Computed values

| Crystal | Space group | Case | Theory | Remark | Result | experimental value |
|---|---|---|---|---|---|---|
| o-HfO$_2$ | No. 29 | -4.5% axial strain along [001] at fixed cross-section | evGW0@r2SCAN | - | theoretical band gap 6.47 eV | unstrained HfO2 (monoclinic, P21/c): band gap = 5.8 eV |
| Hg$_3$Sb$_2$AsP$_3$ | No. 8 | - | HSE06+D3(BJ) | doubtful: it includes the strain energy of another functional's geometry | formation energy 0.18 eV per atom | - |
| Pb2Cd2S3Te | Cm | +1.6% uniaxial strain along [010] | hybrid DFT (HSE06) | - | lattice constant a 13.54 Å; lattice constant b 4.102 Å; lattice constant c 7.639 Å; density 6.793 g/cm³; mean distance to the nearest neighbour 2.729 Å; shortest distance from Te to its first shell of neighbours 2.887 Å | - |
| InTaO4 | C2/m | - | DFT (PBEsol) | - | static dielectric constant 14.9 | - |
| BaSrAuAs | F-43m | on the lattice of BaSrAuSb | hybrid DFT (HSE06) | - | theoretical band gap 0.94 eV | - |
| Zn$_6$HgSe$_3$Te$_4$ | No. 160 | at the lattice parameters of Cd$_6$HgSe$_3$Te$_4$ | HISS | - | theoretical smallest direct gap 0.613 eV | - |
| barium selenide (BaSe$_2$) | No. 139 | - | AM05 | doubtful: it relaxed to a cell whose proportions differ from the given one's by over 8% | volume 37.1 Å³ per atom | BaSe2 (C2/c): volume = 33.10 Å³/atom (diffraction) |
| SrZrO$_2$S | No. 99 | - | TASK | - | theoretical band gap 4.20 eV | - |
| ZnCd$_3$SeTe$_3$ | No. 25 | - | evGW0@r2SCAN | - | theoretical smallest direct gap 1.650 eV | - |
| calcium zinc cadmium silicide (Ca$_4$Zn$_3$CdSi$_4$) | No. 44 | - | optB88-vdW | doubtful: it includes the strain energy of another functional's geometry | energy of mixing from CaZnSi and CaCdSi in the P63/mmc structure 9.831 meV/atom | - |
| CeNiGe3 | Fmm2 | - | DFT (PBEsol) | - | lattice constant a 6.106 Å; lattice constant b 6.117 Å; lattice constant c 9.501 Å; density 7.799 g/cm³; mean distance to the nearest neighbour 2.478 Å; mean distance from Ce to its 17 nearest neighbours 3.246 Å | - |
| NaLuP$_2$O$_6$ | No. 146 | - | SevenNet-l3i5 (machine-learned potential) | doubtful: it relaxed to a cell whose proportions differ from the given one's by over 8% | formation energy -2.31 eV per atom | - |
| sodium hafnium zirconium nitride (Na$_2$HfZr$_3$N$_6$) | No. 8 | - | optB88-vdW | doubtful: it includes the strain energy of another functional's geometry | formation energy -1.84 eV per atom | - |
| CaMg2VO4 | Cmmm | - | hybrid DFT (HSE06) | not the ground state | highest zone-centre vibration of the computed cell 587.7 cm⁻¹; largest spin moment on one atom 2.380 μB; energy of mixing from Mg3VO4 and Ca3VO4 in the Cmmm structure 70.47 meV/atom | - |
| barium silver gallium germanide (BaAgGaGe$_2$) | No. 119 | - | AM05 | - | density of states within about 0.2 eV of the Fermi level 0.304 states/eV per atom | - |
| Zr$_3$TaC$_2$N$_2$ | No. 166 | +3% (0001) biaxial strain, out-of-plane dimension fixed | r2SCAN+D3(BJ)-ATM | - | density of states within about 0.2 eV of the Fermi level 0.308 states/eV per atom; energy relative to the unstrained cell 40.94 meV/atom; mean in-plane stress, positive in tension 17.16 GPa | - |
| BaB$_2$SiO$_6$ | No. 148 | - | DFT (PBEsol) | without LO-TO splitting | highest zone-center phonon 1243 cm⁻¹ | - |
| copper bismuth telluride (Cu$_3$BiTe$_4$) | No. 139 | - | DFT (PBEsol) | - | volume 23.4 Å³ per atom | - |
| gold zinc germanide (Au$_2$ZnGe) | No. 225 | - | SOGGA | - | lowest optical phonon at the zone centre (negative if imaginary) 71.25 cm⁻¹ | - |
| Zr$_2$CO | No. 51 | - | SevenNet-0 (machine-learned potential) | - | formation energy -1.66 eV per atom | - |
| cadmium copper antimonide (CdCuSb$_2$) | No. 38 | - | DFT (PBEsol) | - | lowest optical phonon at the zone centre (negative if imaginary) 58.72 cm⁻¹ | - |
| RbAg3Te2 | P-3m1 | - | DFT (LDA) | doubtful: it relaxed to a cell whose proportions differ from the given one's by over 8% | elastic Debye temperature 151.8 K | - |
| yttrium chromium fluoride (YCrF$_6$) | No. 148 | (0001) in-plane biaxial strain of -1.5% | r2SCAN+rVV10 | - | magnetic moment 0.38 μB per atom | - |
| sodium selenide (NaSe) | No. 2 | - | DFT (r2SCAN) | - | volume 27.8 Å³ per atom | - |